DFT results

rhombohedral Ni$_5$Fe$_3$ in R-3m, biaxial ε$_∥$ = +0.8%, (0001) plane by PBEsol → net magnetic moment μ 1.34 μB per atom
CrB-type MnB, biaxial ε$_∥$ = +1%, (001) plane by PBEsol → length of lattice vector a 2.942 Å, cell parameter along the b axis 7.607 Å, lattice constant c 2.915 Å, theoretical density 6.694 g/cm³, mean NN distance 1.971 Å, minimum first-shell distance around B 1.798 Å; vs measured: MnB (Cmcm): a = 3.01, b = 7.639, c = 2.942 Å (single crystal, single-crystal X-ray diffraction, on the paper's own axes); unstrained MnB (orthorhombic, Pnma): density 6.45 g/cm³
VSn2TaTe7Se in Pm, at 2 GPa by LDA → DOS near E$_F$ (about ±0.4 eV) 0.525 states/eV per atom
hexagonal Pt$_3$CaSi$_2$ in P6/mmm by r2SCAN → DOS near E$_F$ (about ±0.2 eV) 0.468 states/eV per atom, G$_{Hill}$ 58.56 GPa, Young's modulus E in the Hill approximation 157.0 GPa, C12 113.5 GPa, C13 133.9 GPa, C44 62.77 GPa